Calculated properties

| Compound | Symmetry | Case | measured | Theory | Remark | Result |
|---|---|---|---|---|---|---|
| Al4Cu3Ni5 | P3m1, #156 | - | - | DFT-PBE | - | density of states within about 0.4 eV of the Fermi level 0.496 states/eV per atom |
| LuBiAl2O6 | P4/mmm | on the lattice of LaBiAl2O6 | - | DFT-r2SCAN | - | mean electron mass 0.43 m_e |
| Ga3P2As | P3m1 | +4.5% shear strain between [11-20] and [0001] | - | CHGNet 0.3.0 (machine-learned potential) | - | energy relative to the unstrained cell 1.601 meV/atom; shear stress 0.539 GPa |
| CuNi | P-6m2, #187 | - | - | DFT-PBE | - | density of states at the Fermi level 0.769 states/eV per atom; mean Fermi velocity 3.813 10⁵ m/s |
| scandium aluminate (ScAlO3) | R32, #155 | - | ScAlO3 (Pnma): volume 9.30 Å³/atom (283 K, diffraction) | DFT-r2SCAN | - | volume 10.1 Å³/atom |
| Sb4S3SeTe2 | - | two-dimensional structure, +4% uniaxial strain along the shortest lattice vector | - | DFT-PBEsol | - | theoretical smallest direct gap 0.818 eV |
| Co3PtGe2Si2 | Pm, #6 | at 6 GPa | - | DFT (LDA) | doubtful: the average over energy may be far from the value at the Fermi level itself, and can even change the other way | density of states within about 0.2 eV of the Fermi level 0.384 states/eV per atom |
| magnesium metagermanate (MgGeO3) | R-3, #148 | in the MgSnO3 lattice | unstrained MgGeO3 (Pbca): optical gap 5.68 eV (polycrystal, 295 K, diffuse reflectance) | HSE06@PBE | - | theoretical smallest direct gap 3.653 eV |
| InCo3N | Pm-3m, #221 | - | - | rSCAN | doubtful: it includes the strain energy of another functional's geometry | energy of formation -0.02 eV/atom |
| Ge2As2Te5 | P-3m1 | P-3m1 order with 43% unlike pairs | - | rVV10 | - | volume 29.3 Å³/atom |
| MoW3VC4N | Cm, #8 | uniaxially strained by +1.5% along [100] | - | DFT-r2SCAN | - | density of states within about 0.2 eV of the Fermi level 0.145 states/eV per atom; energy relative to the unstrained cell 5.420 meV/atom; uniaxial stress, positive in tension 11.53 GPa |
| Co3NiSn4 | R3 | - | - | PET-OMat-S (machine-learned potential) | - | shear modulus (Hill average) 44.73 GPa; Young's modulus (Hill average) 118.9 GPa; elastic constant C11 177.4 GPa; elastic constant C12 83.11 GPa; elastic constant C13 86.62 GPa; elastic constant C33 178.1 GPa |
| NbAgK2S4 | Fddd, #70 | - | - | revPBE | - | energy of formation -1.11 eV/atom |
| beta-tin nitride | - | - | - | PBE+D3(BJ) | - | lowest optical phonon at the zone centre (negative if imaginary) -98.76 cm⁻¹ |
| 15R-zinc sulfide | R3m, #160 | uniaxially strained by -3.6% along [11-20] | unstrained ZnS (15-layer polytype, R3m): volume 19.85 Å³/atom (diffraction) | DFT-PBE | - | volume 20.3 Å³/atom |
| CdZn3S3Se | R3m | -1.5% uniaxial strain along [0001] | - | WC | - | theoretical smallest direct gap 1.316 eV |
| NiSe | P42/mmc | -3% uniaxial strain along [001] | unstrained NiSe (P63/mmc): volume 15.55 Å³/atom (diffraction) | PET-OMat-S (machine-learned potential) | - | volume 18.8 Å³/atom |
| ordered Hf0.5Ti0.5O2 | I-4m2, #119 | uniaxially strained by +3% along [001] | - | DFT (LDA) | - | theoretical smallest direct gap 2.512 eV |
| MoWSe2Te2 | P3m1, #156 | ε_biax = -2% in the (0001) plane | - | rev-vdW-DF2 | - | mean electron mass 0.48 m_e |
| Ca3CTe | Pm-3m, #221 | - | - | RPBE | doubtful | shear modulus (Hill average) 38.14 GPa; Young's modulus (Hill average) 88.90 GPa; elastic constant C11 97.55 GPa; elastic constant C12 17.62 GPa; elastic constant C44 36.98 GPa; Poisson's ratio (Hill average) 0.165 |
| Al2KRbCl8 | Cmmm, #65 | - | - | rVV10 | - | energy of formation -1.81 eV/atom |
| TiPt2S2Se4 | - | sheet, +1% uniaxial strain along a shortest lattice vector | - | DFT-r2SCAN | - | theoretical band gap 0.90 eV |
| cadmium germanium nitride (CdGeN2) | P3m1, #156 | - | - | DFT-PBEsol | - | lattice constant a 3.279 Å; lattice constant c 5.776 Å; density 6.577 g/cm³; mean distance to the nearest neighbour 1.924 Å; shortest distance from Cd to its first shell of neighbours 2.163 Å; longest distance from Cd to its first shell of neighbours 2.262 Å |
| Sr2HfRuO6 | I4/m | on the lattice of Sr2TiRuO6 | - | DFT-PBE | - | net moment 0.20 μB/atom |
| PbZrMn2O6 | R3, #146 | - | - | MACE-MPA-0 (machine-learned potential) | - | lowest optical phonon at the zone centre (negative if imaginary) 82.54 cm⁻¹ |
| lead chloride (PbCl2) | - | two-dimensional structure, biaxially strained in plane by +4.5% | - | DFT-PBE | - | ionization energy 7.41 eV |
| CrFeCo2N4 | Cm | -1.5% biaxial strain in the (001) plane | - | DFT-r2SCAN | - | density of states within about 0.2 eV of the Fermi level 0.693 states/eV per atom; energy relative to the unstrained cell 3.890 meV/atom; mean in-plane stress, positive in tension -4.034 GPa |
| Zr3Hf2CN4 | I4mm, #107 | uniaxially strained by -1% along [110] | - | DFT-PBE | - | volume 12.1 Å³/atom |
| Al2Ga3InAs6 | P3m1, #156 | ε_biax = -0.5% in the (11-20) plane | - | DFT-r2SCAN | - | lattice constant a 4.034 Å; lattice constant c 19.96 Å; density 4.866 g/cm³; mean distance to the nearest neighbour 2.463 Å; shortest distance from In to its first shell of neighbours 2.557 Å; longest distance from In to its first shell of neighbours 2.626 Å |
| Zn3Cd2Mg2Se7 | R3m, #160 | - | - | DFT-PBE | - | mean electron mass 0.10 m_e |
| Pt3S4Se2 | P-3m1 | - | - | DFT-PBE | doubtful | density of states within about 0.2 eV of the Fermi level 0.144 states/eV per atom |
| PbRh | P63/mmc, #194 | in the RhSn lattice | - | DFT-PBEsol | - | lowest optical phonon at the zone centre (negative if imaginary) 123.0 cm⁻¹ |